[mBEEF] Al4Pt2Cr (space group No. 166): computed band gap = 0.00 eV
[DFT (PBEsol)] Ni4CoHf (space group No. 216), with the lattice vectors of HfPtNi4 (remark: doubtful): density of states within about 0.2 eV of the Fermi level = 1.341 states/eV per atom
[hybrid DFT (HSE06)] Sr4N2FBr (space group No. 166): lattice constant a = 3.853 Å, lattice constant c = 40.58 Å, density = 4.558 g/cm³, mean distance to the nearest neighbour = 2.706 Å
[PET-OMAD-S (machine-learned potential)] copper metagermanate (CuGeO3) (space group No. 14), (001) in-plane biaxial strain of -1.5%: energy relative to the unstrained cell = 3.326 meV/atom, mean in-plane stress, positive in tension = -3.531 GPa
[PET-OMat-S (machine-learned potential)] RhLi3H6 (space group No. 12) (remark: without LO-TO splitting): highest zone-center phonon = 2001 cm⁻¹
[DFT (PBEsol)] Al5In2As6Sb (space group No. 160), +1.5% [1-100] uniaxial strain: energy relative to the unstrained cell = 1.227 meV/atom, uniaxial stress, positive in tension = 1.181 GPa
[DFT (PBEsol)] CuHg5Ag (space group No. 107): formation energy = 0.08 eV per atom
[DFT (PBEsol)] CeGa (space group Cmcm), +2% biaxial strain in the (001) plane: lattice constant a = 4.375 Å, lattice constant b = 11.25 Å, lattice constant c = 4.013 Å, density = 7.059 g/cm³, mean distance to the nearest neighbour = 2.829 Å, shortest distance from Ga to its first shell of neighbours = 2.577 Å; vs experiment: CeGa (Cmcm): a = 4.473, b = 11.339, c = 4.201 Å (on the paper's own axes)
[rVV10] SnNbS2Se2 (space group No. 12): density of states within about 0.2 eV of the Fermi level = 0.411 states/eV per atom, shear modulus (Hill average) = 20.65 GPa, Young's modulus (Hill average) = 52.22 GPa, Poisson's ratio (Hill average) = 0.265
[PET-OMat-S (machine-learned potential)] V2AlC (space group R-3m): elastic Debye temperature = 574.7 K; vs experiment: V2AlC (211 MAX phase, P63/mmc): Debye temperature = 696 K (from elastic constants)
[DFT-LDA] CoPt2Nb (space group No. 123): formation energy = -0.52 eV per atom
[DFT (r2SCAN)] Ni2Se (space group No. 63): density of states within about 0.2 eV of the Fermi level = 1.045 states/eV per atom
[DFT (PBEsol)] ZrAgF6 (space group Fm-3m): density of states within about 0.2 eV of the Fermi level = 0.703 states/eV per atom
[DFT (PBEsol)] ordered Sn0.75Si0.25 (space group No. 122): formation energy = 0.11 eV per atom
[PET-OMat-S (machine-learned potential)] AlB6P7 (space group No. 146): lowest optical phonon at the zone centre (negative if imaginary) = 223.2 cm⁻¹
[WC] cubic potassium hexachlorostannate(IV) (space group No. 225): electron effective mass = 0.41 electron masses
[DFT (r2SCAN)] VNbO5 (space group No. 9): formation energy = -2.70 eV per atom
[BEEF-vdW] ordered Hf0.5Ti0.5S2 (space group No. 12): volume = 22.6 Å³ per atom
[DFT (PBEsol)] AlBi2S4I (space group No. 12) (remark: doubtful): hole mass (harmonic mean over directions) = 0.887 m_e
[DFT (r2SCAN)] MoTi4HfSi4 (space group No. 83), +2.4% [110] uniaxial strain: density of states within about 0.2 eV of the Fermi level = 0.432 states/eV per atom, energy relative to the unstrained cell = 6.820 meV/atom, uniaxial stress, positive in tension = 6.130 GPa
[DFT (r2SCAN)] Ti4Ru8SnGe3 (space group Pm-3m): formation energy = -0.73 eV per atom
[OFR2] Co2AlSi (space group Fm-3m), spins ferromagnetic: formation energy = -0.57 eV per atom
[DFT (PBEsol)] IrBaSiO6 (space group No. 149) (remark: doubtful): volume = 13.8 Å³ per atom
[MACE-MPA-0 (machine-learned potential)] GaV2B (space group No. 194): elastic constant C44 = 114.7 GPa, Poisson's ratio (Hill average) = 0.291, longitudinal speed of sound in a polycrystal = 6.705 km/s, transverse speed of sound in a polycrystal = 3.639 km/s, elastic Debye temperature = 519.6 K
[HSE06+D3(BJ)] HfSnS3Se (space group Cm): computed band gap = 0.59 eV
[DFT (r2SCAN)] In3N2P (space group No. 36): computed band gap = 0.44 eV
[DFT (r2SCAN)] NiPt2Pd3Fe2 (space group No. 38), -4.5% [010] uniaxial strain: density of states within about 0.2 eV of the Fermi level = 0.804 states/eV per atom, spin polarisation near the Fermi level = -49.67 %, largest spin moment on one atom = 3.206 μB, uniaxial stress, positive in tension = -15.00 GPa
[MACE-MPA-0 (machine-learned potential)] Au2Mg2AsSb (space group No. 156): elastic constant C11 = 76.09 GPa, elastic constant C12 = 78.73 GPa, elastic constant C13 = 44.28 GPa, elastic constant C33 = 77.65 GPa, elastic constant C44 = 10.61 GPa
[DFT (r2SCAN)] TaTi2O6 (space group P-31m), P-31m order with 33% unlike pairs: magnetic moment = 0.11 μB per atom
[BEEF-vdW] Al3AgPr (space group No. 107), (100) in-plane biaxial strain of +1.5%: density of states within about 0.2 eV of the Fermi level = 1.112 states/eV per atom, spin polarisation near the Fermi level = 68.49 %, largest spin moment on one atom = 2.112 μB
[PET-OMat-S (machine-learned potential)] GaZnCr4 (space group No. 129) (remark: not the ground state): lowest optical phonon at the zone centre (negative if imaginary) = 57.12 cm⁻¹
[hybrid DFT (HSE06)] Zn2Pb2Se3Te (space group No. 5) (remark: doubtful: it includes the strain energy of another functional's geometry): formation energy = -0.53 eV per atom